As measured, unstrained AgGaO2 (Pna21) has a volume of 13.59 Å³/atom (293 K, diffraction). 2H-AgGaO2 (P6_3/mmc) (-1.2% (0001) biaxial strain) was studied in PET-MAD-S 1.6+D3(BJ) (machine-learned potential), where its V/N equals 11.6 Å³/atom.
Within DFT (PBEsol), Zn3SSe2 (P3m1) is found to have a ΔE_f of -0.71 eV atom⁻¹.
Within PET-OMat-S (machine-learned potential), TaCd3 (Pm-3m) (-0.5% biaxial strain in the (001) plane) is found to have an E_strain of 0.380 meV per atom and a ⟨σ_∥⟩ (tension positive) of -0.638 GPa.
ordered MoS0.5SeTe0.5 (P2_1/m) (-1.2% (001) biaxial strain) was studied in HSE06@PBE, where its calculated band gap equals 1.40 eV.
hexagonal BN (uniaxially strained by +1% along [11-20]) was studied in GFN1-xTB (tight binding), where its E_strain equals 2.176 meV per atom and its tension-positive uniaxial stress equals 7.567 GPa.
Within DFT (PBE), In6PNAs4 (Pmm2) is found to have a calculated band gap of 0.00 eV.
A sheet of Ge2SiP3 (+3% biaxial strain in its plane) was studied in HSE06@PBE, where its valence band maximum below the vacuum level equals 6.00 eV.
ordered CdS0.5Se0.5 (R-3m) was studied in MACE-MPA-0 (machine-learned potential), where its second-order elastic constant C44 equals 29.75 GPa, its ν_H equals 0.307, its isotropic aggregate V_P equals 4.015 km s⁻¹, its polycrystalline transverse sound velocity equals 2.118 km s⁻¹ and its Debye temperature derived from elastic moduli equals 250.6 K.
Within DFT-LDA, ordered Hf0.25Zr0.5Ti0.25Si (Pmm2) (at 12 gigapascals) is found to have an a of 3.716 Å, a cell parameter along the b axis of 7.572 Å, a length of lattice vector c of 4.267 Å, a density of 7.208 g/cm^3, an average nearest-neighbor distance of 2.638 Å and a shortest Ti–X distance (X in the first shell) of 2.614 Å.
Within DFT (PBEsol), BaPbSn2O6 (I4mm) (remark: doubtful) is found to have a hole conductivity effective mass (directional harmonic mean) of 1.214 mₑ.
CoNi2Pd (P3m1) was studied in EAM (force field), where its second-order elastic constant C44 equals 45.22 GPa, its ν_H equals 0.337, its isotropic aggregate V_P equals 4.841 km s⁻¹, its polycrystalline transverse sound velocity equals 2.399 km s⁻¹ and its Debye temperature derived from elastic moduli equals 348.6 K.
Within DFT (PBEsol), layered perovskite Sr2MoO4 is found to have a V/N of 13.8 Å³/atom.
Within PBE+D3(BJ), ordered Cd0.5Zn0.5O (Pmc2_1) (+0.75% (010) biaxial strain) is found to have a lowest zone-center optical phonon frequency (negative if imaginary) of 60.61 cm⁻¹.
TiTaRu2 (P4/mmm) (on the lattice of TiWRu2) was studied in DFT (PBEsol), where its electronic density of states near the Fermi level (within about 0.2 eV) equals 0.764 states/eV per atom and its average band velocity magnitude at E_F equals 4.217 10⁵ m/s.
GeY2S4 (I-4m2) (uniaxially strained by +0.75% along [001]) was studied in DFT (PBE), where its V/N equals 23.9 Å³/atom.
half-Heusler ErNiSb (-0.75% (001) biaxial strain) was studied in DFT (PBEsol), where its density equals 9.534 g/cm^3, its average nearest-neighbor distance equals 2.699 Å, its shortest Sb–X distance (X in the first shell) equals 2.699 Å, its longest center-to-vertex distance in the Sb coordination polyhedron equals 2.699 Å and its relative change in the (001) interplanar spacing equals 0.377 %.